Simulation summary

Formula	Symmetry	Case	experiment	Method	Remark	Result
BaSr2CaSe2S2	P2/m	-	-	DFT-PBEsol	-	directionally averaged hole effective mass (harmonic mean) 0.438 m₀; G_Hill 29.84 GPa; VRH Young's modulus 74.27 GPa; highest Γ-point phonon frequency of the simulation cell 223.6 cm⁻¹; mixing energy relative to BaSr₂CaSe₄ and BaSr₂CaS₄ in the P2/m structure 23.20 meV per atom; ν_VRH 0.244
As1 Co1 Te1	Pmn2₁	-	-	LAK	-	DOS within ~0.2 eV of EF 0.167 states/eV per atom
HfTiO4	I41/amd	-	-	PET-OMAD-S (machine-learned potential)	-	G_Hill 48.93 GPa; VRH Young's modulus 135.8 GPa; elastic stiffness constant C11 334.8 GPa; elastic stiffness constant C12 119.3 GPa; elastic stiffness constant C13 134.4 GPa; elastic stiffness constant C33 366.3 GPa
Hf1 N2 Zr1	P3̄m1	-	-	LAK	-	E_f -1.80 eV/atom
Ca1 Mo1 O6 Pb2	C2/m	-	-	PET-OMat-S (machine-learned potential)	-	volume per atom 14.6 Å³/atom
TiO2	I4/m	on the lattice of GeO2	TiO2 (TiO2(B)): band gap = 3.0 eV (n-type)	DFT-r2SCAN	-	computed VBM–CBM gap 3.11 eV
Ba3Sr3As4P2	P-62m	-	-	DFT (LDA)	-	computed Eg (direct) 0.523 eV
Mg1 S2 Se1 Te1 Zn3	Amm2	-	-	AK13	-	electron effective mass m* 0.26 m₀
Zr4GaC2S	P-6m2	-	-	AM05	-	volume per atom 15.8 Å³/atom
Al2 Ga1 Pd1 Sr2	P6̄m2	-	-	DFT-PBEsol	-	E_f -0.45 eV/atom
Br1 F2 K1	P6₃/mmc	-	-	rSCAN	-	computed VBM–CBM gap 3.01 eV
In2 O4 Sr1	Fd3̄m	-	In2 O4 Sr1 (Pnma): volume = 13.10 Å³/atom (diffraction)	DFT-r2SCAN	-	volume per atom 15.2 Å³/atom
Al1 Ni1 Pd1 Ti1	F4̄3m	-	-	DFT-r2SCAN	-	DOS within ~0.2 eV of EF 0.813 states/eV per atom; mean carrier speed at the Fermi energy 3.128 10⁵ m/s; polarization-averaged intraband plasma energy 4.208 eV; ρ × λ (directional average) 9.794 10⁻¹⁶ Ω m²
B1 Ga2 In2 N5	I4̄m2	-	-	MACE-MPA-0 (machine-learned potential)	-	volume per atom 11.8 Å³/atom
Mo1 Pt3 Se2 Te6	P3m1	-	-	r²SCAN+rVV10	without LO-TO splitting	highest-frequency Γ mode without LO–TO splitting 272 cm⁻¹
K1 O1 Tl1	R3̄m	-	-	DFT (LDA)	-	directionally averaged hole effective mass (harmonic mean) 2.267 m₀; G_Hill 8.39 GPa; VRH Young's modulus 22.88 GPa; elastic stiffness constant C11 47.86 GPa; elastic stiffness constant C12 35.03 GPa
Co1 Fe1 Mn1 Ni1	I4̄m2	-	-	PET-OMat-S (machine-learned potential)	-	volume per atom 11.1 Å³/atom
In3Al4P7	R3m	+3.6% uniaxial strain along [1-100]	-	DFT-r2SCAN	-	volume per atom 23.1 Å³/atom
delta′-Ti₂N	-	-3% biaxial strain in the (100) plane	-	DFT-HSE06	-	computed VBM–CBM gap 0.00 eV
Al2 Cu1 Ni1 Pt2 Ti2	P4̄m2	-2% uniaxial strain along [001]	-	DFT-HSE06	-	DOS within ~0.2 eV of EF 0.388 states/eV per atom; strain energy per atom 0.836 meV per atom; applied uniaxial stress (σ > 0 for tension) -0.614 GPa
Cu1 Mo1 Zn1	P4mm	-	-	PET-OMAD-S (machine-learned potential)	-	elastic stiffness constant C44 83.27 GPa; ν_VRH 0.404; longitudinal sound speed in the polycrystalline material 4.658 km s⁻¹; speed of sound (shear waves, polycrystal) 1.866 km s⁻¹; θD from elastic constants 264.9 K
Hf1 N3 V1 Zr1	P6₃mc	-	-	PET-OMat-S (machine-learned potential)	-	lowest Γ-point phonon frequency excluding acoustic modes (imaginary reported as negative) 47.60 cm⁻¹
Cd5 Mg1 S4 Te2	Pmm2	-	-	DFT-HSE06	-	computed VBM–CBM gap 1.59 eV
SrNb2Ir2	I4/mmm	-	-	DFT-PBEsol	-	E_f -0.36 eV/atom
Bi2 Ge1 K2 Sn1	P3m1	-	-	DFT-PBEsol	-	E_f -0.21 eV/atom
La3Sn	I4/mmm	-	-	PET-OMAD-S (machine-learned potential)	without LO-TO splitting	highest-frequency Γ mode without LO–TO splitting 109 cm⁻¹
Cu1 Se1	C2/m	-	-	DFT-HSE06	-	computed VBM–CBM gap 0.00 eV
Mn1 N2 Sn1	I4̄2d	-	-	DFT-PBEsol	not the ground state; doubtful: two programs disagree under PBEsol	E_f 0.13 eV/atom
As1 Na3 Sb2 Sr3	P6̄2m	at 1.5 GPa	-	DFT-PBEsol	-	volume per atom 28.4 Å³/atom
B1 P1	Fm3̄m	-	-	GFN1-xTB (tight binding)	-	DOS within ~0.2 eV of EF 0.383 states/eV per atom; mean carrier speed at the Fermi energy 11.15 10⁵ m/s; energy difference ΔE with respect to the zincblende phase 957.6 meV per atom
Au1 F6 Na1	R3̄m	at 1.5 GPa	-	M06	-	computed Eg (direct) 5.566 eV
Hg1 Mg3 S4	R3m	-	-	DFT-r2SCAN	-	density 3.549 g cm⁻³; mean distance to the closest neighbouring atom 2.464 Å; unit-cell edge length a 4.054 Å; c 39.61 Å; average nearest-neighbor distance at the 4-coordinate Mg site 2.461 Å